First-principles data

GeSSe (space group P3m1) by LDA → volume 20.0 Å³ per atom
TaVO5 (space group I4mm) by PBE → volume 17.2 Å³ per atom; vs observed: TaVO5 (Pnma): volume = 16.19 Å³/atom (diffraction)
Ca6CN2Te (space group P4/mmm) by PBEsol → volume 20.4 Å³ per atom
IPTa (space group P-6m2) by r2SCAN+D3(BJ) → volume 23.2 Å³ per atom
MgZnO2 (space group P3m1), +1.5% biaxial strain in the (0001) plane by rigid-ion Morse (force field) → volume 11.9 Å³ per atom
SrTiNi2Zn (space group Amm2) by PBEsol → volume 17.7 Å³ per atom
BrClCuIn (space group Amm2) by rev-vdW-DF2 → volume 25.0 Å³ per atom
wurtzite CdTe by PET-MAD-S 1.6+D3(BJ) (machine-learned potential) → volume 34.6 Å³ per atom; vs observed: CdTe (F-43m): volume = 34.01 Å³/atom (diffraction)
Bi6Se5Te (space group P3m1), (0001)-plane biaxial strain: +2% by PET-OMat-S+D3(BJ) (machine-learned potential) → volume 30.3 Å³ per atom
AgK5Se3 (space group P-62m) by PBEsol → volume 35.7 Å³ per atom
LiNbO3-type LiO3Ta, uniaxially strained by +1% along [11-20] by PBEsol → volume 10.6 Å³ per atom; vs observed: unstrained LiO3Ta (R3c): volume = 10.56 Å³/atom (diffraction)
Sc2O3 (space group R-3c) by PBEsol → volume 11.6 Å³ per atom; vs observed: Sc2O3 (Ia-3): volume = 11.92 Å³/atom (diffraction)